Computed values

zinc telluride (ZnTe) in P6₄22, hexagonal, -3.6% equibiaxial strain in (112̄0) by Stillinger-Weber (force field) (remark: doubtful: it relaxed to a cell whose proportions differ from the given one's by over 8%) => average volume per atom 26.8 Å3/atom [experiment: unstrained ZnTe (F-43m): volume 28.22 Å³/atom (diffraction)]
HfGe in P6₃/mmc, hexagonal by r²SCAN (remark: doubtful: two programs disagree under PBEsol) => average volume per atom 20.7 Å3/atom
cobalt sulfarsenide (CoAsS) in Pmn2₁, orthorhombic by GGA-PBEsol => density of states within about 0.2 eV of the Fermi energy 0.096 states/eV per atom
Pb₄STe₃ in R3̄m, rhombohedral, ordered, space group R3m, 25% unlike pairs by GFN1-xTB (tight binding) (remark: doubtful: it includes the strain energy of another functional's geometry) => energy relative to the R3̄m ordering 0.153 meV/atom
TaNbPd6 in P-6m2 by r2SCAN+rVV10 => density of states within about 0.2 eV of the Fermi energy 0.487 states/eV per atom
Au₂SnSb in Imma, orthorhombic by MS-PBEl (remark: doubtful: the k-mesh, or the interpolation on it, may be too coarse) => density of states within about 0.4 eV of the Fermi energy 0.426 states/eV per atom
TaNbAl6 in Amm2 by HSE (remark: doubtful: it includes the strain energy of another functional's geometry) => energy relative to the P4/mmm ordering -0.250 meV/atom
BaCaTi₂O₆ in Amm2, orthorhombic, -3% equibiaxial strain in (010) by MACE-MPA-0 (machine-learned potential) => strain-induced change in total energy 22.23 meV/atom, mean in-plane stress (negative in compression) -10.09 GPa
Ba5Se2S2Te in Immm by r²SCAN => average volume per atom 36.7 Å3/atom
WCrSi3C5 in P3m1, on the lattice of WTiSi3C5 by GAM => density of states within about 0.2 eV of the Fermi energy 0.247 states/eV per atom, DOS spin polarization near E_F 6.27 %, largest local magnetic moment (spin contribution) 2.425 μ_B
TaCr₄Al₃ in P4/mmm, tetragonal by rSCAN (remark: doubtful: it includes the strain energy of another functional's geometry) => enthalpy of formation -0.10 eV/atom
CdIn2Se4 in P-42m, on the lattice of MgIn2Se4 by r²SCAN => bulk modulus K 38 GPa